Task: estimate the r2SCAN result for Ti26Ta3Nb3N32 (#160).
Answer: bulk modulus 301 GPa

Task: estimate the PBEsol result for Pt3Si (#129).
Answer: bulk modulus 245 GPa

Task: estimate the r2SCAN result for SiAsH (#156).
Answer: bulk modulus 21 GPa

Task: estimate the r2SCAN result for Ag2BiCu4O8 (#12).
Answer: bulk modulus 120 GPa

Q: What does r2SCAN give for ordered NiGe0.8Si0.2 (#14)?
A: The bulk modulus is 155 GPa.

Q: What does r2SCAN give for Tm5GaTe4 (#12)?
A: The bulk modulus is 64 GPa.

Task: estimate the r2SCAN result for Mg2HgCdS4 (#121).
Answer: bulk modulus 59 GPa

Task: estimate the r2SCAN result for BaCo2Si2 (#139).
Answer: bulk modulus 78 GPa

Q: What does r2SCAN give for CuGe64 (#166)?
A: The bulk modulus is 68 GPa.

Task: estimate the r²SCAN+rVV10 result for IrAsTe (#198).
Answer: bulk modulus 158 GPa

Q: What does r2SCAN give for Ir2TlAs2 (I4/mmm)?
A: The bulk modulus is 68 GPa.

Task: estimate the r2SCAN result for SrRuO3 (#63).
Answer: bulk modulus 163 GPa
In experiments on SrRuO3 (Pnma), the bulk modulus is 171.7 GPa (polycrystal, 97% dense, ultrasonic pulse-echo).

Task: estimate the r²SCAN+rVV10 result for CaLaTe2 (#123).
Answer: bulk modulus 51 GPa

Q: What does r2SCAN give for CoPdN (#123)?
A: The bulk modulus is 215 GPa.

Task: estimate the r²SCAN+U result for GaVO4 (I-4).
Answer: bulk modulus 10 GPa

Q: What does r2SCAN give for Nb4Mo7Au6Si20 (#139)?
A: The bulk modulus is 192 GPa.

Q: What does r2SCAN give for CsRbCa2HfNb2O10 (#26)?
A: The bulk modulus is 69 GPa.

Task: estimate the r²SCAN+rVV10 result for ThZrBi (#12).
Answer: bulk modulus 87 GPa

Q: What does r2SCAN give for TiO2 (#60)?
A: The bulk modulus is 222 GPa.
In the lab, TiO2 (P42/mnm) shows a bulk modulus of 213 GPa (Hill average of measured elastic constants).

Q: What does r2SCAN give for Mn2GeC (#194)?
A: The bulk modulus is 166 GPa.

Q: What does r²SCAN+rVV10 give for Mg8SbP3N12 (#8)?
A: The bulk modulus is 150 GPa.

Task: estimate the r²SCAN+U result for Zn2Fe3RhO8 (#8).
Answer: bulk modulus 192 GPa

Q: What does r2SCAN give for YB3O6 (#72)?
A: The bulk modulus is 155 GPa.

Q: What does r2SCAN give for Zr8Ge8Sb3AsTe4 (Pm)?
A: The bulk modulus is 97 GPa.

Q: What does r2SCAN give for KInMo3O8 (#186)?
A: The bulk modulus is 58 GPa.

Task: estimate the r2SCAN result for Mg4Be6O(PO4)6 (#195).
Answer: bulk modulus 81 GPa

Task: estimate the r²SCAN+rVV10 result for Mg2InN (P63/mmc).
Answer: bulk modulus 68 GPa

Task: estimate the PBEsol result for Al6Zr20N15 (#38).
Answer: bulk modulus 190 GPa

Q: What does r2SCAN give for Y2Ti3O9 (#62)?
A: The bulk modulus is 184 GPa.

Task: estimate the r2SCAN result for Os2Al2Si (P4/nmm).
Answer: bulk modulus 233 GPa

Task: estimate the r2SCAN result for Ca2Mg6ZnN6 (#194).
Answer: bulk modulus 109 GPa

Task: estimate the r2SCAN result for Ni6IrZn3Al2 (P1).
Answer: bulk modulus 190 GPa